Computed values

CdZnMnTe3 (Imm2, #44)
functional: HSE
calculated band gap E_g: 2.29 eV

Sr2HfRuO6 (P2_1/c, #14)
functional: r²SCAN
calculated band gap E_g: 0.00 eV

Ca3Mo2O7 (Cmc2_1, #36)
functional: HSE
calculated band gap E_g: 1.55 eV

3R-copper gallium oxide
functional: HSE
calculated band gap E_g: 2.50 eV
measured: band gap 2.55 eV (powder, optical absorption)

TlTmTe2 (R-3m, #166)
functional: HSEsol
remark: 4f levels left out
calculated band gap E_g: 0.82 eV

rock-salt thorium monocarbide
functional: r²SCAN
calculated band gap E_g: 0.00 eV
measured: band gap 0 eV (a metal, no gap)

LiBeAs (P4/nmm)
functional: r²SCAN
calculated band gap E_g: 1.43 eV

orthorhombic lanthanum yttrium oxide (Pnma, #62)
functional: HSE
calculated band gap E_g: 6.34 eV

Sc3GaO6 (R-3, #148)
functional: GW (G0W0 from HSE06)
calculated band gap E_g: 7.58 eV

trigonal tripotassium sodium diselenate
functional: HSE
calculated band gap E_g: 5.96 eV

CaGa2SnN4 (I-42m, #121)
functional: DD-r²SCANH with spin-orbit coupling
calculated band gap E_g: 2.52 eV

Cr3Se8 (R-3, #148)
functional: r²SCAN
calculated band gap E_g: 0.00 eV

Mn2AlSi (I4/mmm, #139)
functional: r²SCAN
calculated band gap E_g: 0.00 eV

LiY2TlO (P4/mmm)
functional: r²SCAN
calculated band gap E_g: 0.00 eV

Ni2MnIn (Fm-3m, #225)
functional: r²SCAN
calculated band gap E_g: 0.00 eV

silicon phosphide (R3m, #160)
functional: HSE
calculated band gap E_g: 1.23 eV
measured: SiP (Cmc21): band gap 1.71 eV

Ba3Sb2P (P-62m, #189)
functional: HSE
calculated band gap E_g: 0.81 eV

ErOI (P4/nmm, #129)
functional: HSE
remark: 4f levels left out
calculated band gap E_g: 4.34 eV

silicon tetrafluoride (F-43m, #216)
functional: HSE
calculated band gap E_g: 10.14 eV

RbBS2 (R-3c, #167)
functional: HSE
calculated band gap E_g: 3.83 eV

thallium gallium telluride (I4/mcm, #140)
functional: G0W0 with spin-orbit coupling
calculated band gap E_g: 1.17 eV
measured: band gap 1.2 eV (indirect)

Li4Sr3Ge2N6 (C2/m, #12)
functional: HSE
calculated band gap E_g: 3.39 eV

AsSe2 (C2, #5)
functional: r²SCAN+rVV10
calculated band gap E_g: 1.28 eV

trigonal lithium niobate
functional: G0W0 with spin-orbit coupling
calculated band gap E_g: 5.46 eV
measured: optical gap 3.8 eV (single crystal, onset of fundamental absorption, approximate)

Pd2AuCd8 (Immm, #71)
functional: r²SCAN
calculated band gap E_g: 0.00 eV

SrCaYRuO6 (P21)
functional: HSE
calculated band gap E_g: 2.45 eV

ordered CoGa0.5Al0.5 (Fm-3m, #225)
functional: r²SCAN
calculated band gap E_g: 0.00 eV

ZrS2Br2 (C2/m)
functional: HSE
calculated band gap E_g: 2.34 eV

Ca2RuH6 (Fm-3m)
functional: HSE
calculated band gap E_g: 3.91 eV

Cu3Ni(OH)6Cl2 (R-3m, #166)
functional: r²SCAN+U+rVV10
calculated band gap E_g: 2.11 eV

Cs3Ag3As2 (R-3m, #166)
functional: HSE06 with spin-orbit coupling
calculated band gap E_g: 2.00 eV

BiPd2Te3 (P-3m1, #164)
functional: r²SCAN+rVV10
calculated band gap E_g: 0.00 eV